First-principles data

NaAuF4 (I4/mcm) (+2% biaxial strain in the (110) plane) was studied in r2SCAN+D3(BJ), where its computed band gap equals 2.42 eV.

BeCd4Zn3O8 (Pm) was studied in r2SCAN+D4, where its mean electron mass equals 0.17 m_e.

Within PBEsol, AuAg2Pb2 (Aea2) (using the AuAg2In2 cell parameters) (remark: doubtful) is found to have a density of states within about 0.2 eV of the Fermi level of 0.325 states/eV per atom.

Chevrel-phase LiMo6Se8 ((0001) in-plane biaxial strain of -1.5%) was studied in PBEsol, where its volume equals 19.3 Å³/atom.

Within r2SCAN+rVV10, ε-iron monosilicide ((111) in-plane biaxial strain of -2%) is found to have a volume of 10.3 Å³/atom.

Ge2BiSb3S8 (C222) was studied in MACE-MPA-0 (machine-learned potential), where its energy of formation equals -0.16 eV/atom.

Within HSE06, LaBiCr2O6 (R3) (at 5 GPa) is found to have a net moment of 0.00 μB/atom.

BaCaTi2O6 (I-42m) was studied in LDA (remark: doubtful), where its hole mass (harmonic mean over directions) equals 1.163 m_e.

cubic germanium monosulfide (Fm-3m) was studied in rev-vdW-DF2, where its longitudinal speed of sound in a polycrystal equals 5.472 km/s, its transverse speed of sound in a polycrystal equals 3.348 km/s and its elastic Debye temperature equals 403.4 K.

GeBiSbTe4 (R3m) ((0001) in-plane biaxial strain of -1%) was studied in rev-vdW-DF2 (remark: doubtful: the gap is so narrow that the bands may be inverted), where its mean electron mass equals 0.12 m_e.

HfTiN2 (P4/mmm) ((001) in-plane biaxial strain of +1%) was studied in PBEsol, where its computed band gap equals 0.00 eV.

spinel magnesium gallate was studied in PBEsol (remark: doubtful), where its hole mass (harmonic mean over directions) equals 1.423 m_e.

zinc-blende SiGe (F-43m) ([111] axis strained uniaxially by -1%) was studied in Tersoff (force field), where its volume equals 21.1 Å³/atom.

Within LDA, CoAl7 (Pmmm) ((001) in-plane biaxial strain of +0.5%) is found to have a density of states within about 0.2 eV of the Fermi level of 0.341 states/eV per atom, an energy relative to the unstrained cell of 0.423 meV/atom and a mean in-plane stress, positive in tension of 1.010 GPa.

Within PBE, Hg2GeSe4 (Ama2) (remark: doubtful: it includes the strain energy of another functional's geometry) is found to have an energy of formation of -0.11 eV/atom.

Within PBEsol, Mn3InC (Pm-3m) (opposite spins on successive (111) layers) is found to have a density of 8.287 g/cm³ and a mean distance to the nearest neighbour of 2.094 Å.

Na4MnF7 (I-4m2) was studied in PBE+U, where its volume equals 15.5 Å³/atom.

In2MnF4 (I4/mmm) was studied in CHGNet 0.3.0 (machine-learned potential), where its lowest optical phonon at the zone centre (negative if imaginary) equals 27.47 cm⁻¹.

BiRuFe2O6 (R3) was studied in HSE03, where its computed band gap equals 0.00 eV.

Within MACE-MPA-0 (machine-learned potential), In2Al3SbAs4 (Cm) (remark: without LO-TO splitting) is found to have a top optical phonon of 333 cm-1.

KLaTi2O6 (Amm2) was studied in PBEsol (remark: doubtful: it includes the strain energy of another functional's geometry), where its energy of formation equals -3.13 eV/atom.

Experimentally, MgTiO3 (R-3) has a volume of 10.25 Å³/atom (diffraction). geikielite (MgTiO3) (R-3) was studied in PET-OMat-S (machine-learned potential), where its volume equals 10.5 Å³/atom.

HZO (P-4m2) ([110] axis strained uniaxially by +0.8%) was studied in HSE06@PBE, where its computed band gap equals 6.22 eV.

Within LDA, a sheet of MoReS4 (+6% biaxial strain in its plane) is found to have a density of states within about 0.2 eV of the Fermi level of 0.629 states/eV per atom.

Within AM05, Ca2AuN (Fm-3m) (at 7.5 GPa) (remark: doubtful: the gap is so narrow that the bands may be inverted) is found to have a mean electron mass of 0.13 m_e.

PdCu7In4 (P-3m1) ([11-20] axis strained uniaxially by -0.5%) was studied in PET-OMAD-S (machine-learned potential), where its energy relative to the unstrained cell equals -0.528 meV/atom and its uniaxial stress, positive in tension equals 1.416 GPa.

In experiments on AgGaS2 (I-42d), the band gap is 2.7 eV. Within HSE06, tetragonal silver thiogallate is found to have a computed smallest direct gap of 2.180 eV.

Fe2Co7Pt (P3m1) was studied in PBE, where its density of states within about 0.2 eV of the Fermi level equals 1.067 states/eV per atom, its spin polarisation near the Fermi level equals -67.96 % and its largest spin moment on one atom equals 2.509 μB.

Ca6N2SbAs (Fm-3m) was studied in PBE, where its lattice constant a equals 9.647 Å, its density equals 3.441 g/cm³, its mean distance to the nearest neighbour equals 2.612 Å, its shortest distance from As to its first shell of neighbours equals 3.411 Å and its longest distance from As to its first shell of neighbours equals 3.411 Å.

Within GFN1-xTB (tight binding), Ge2C3 (R3m) (at 6 GPa) is found to have a density of states within about 0.2 eV of the Fermi level of 0.176 states/eV per atom.

GeSi5N8 (R-3m) ((0001) in-plane biaxial strain of -3%) was studied in PBEsol, where its static permittivity equals 12.4.

Within LDA, a two-dimensional (2D) nanosheet of WSeTe (remark: doubtful) is found to have an ionization energy of 5.54 eV.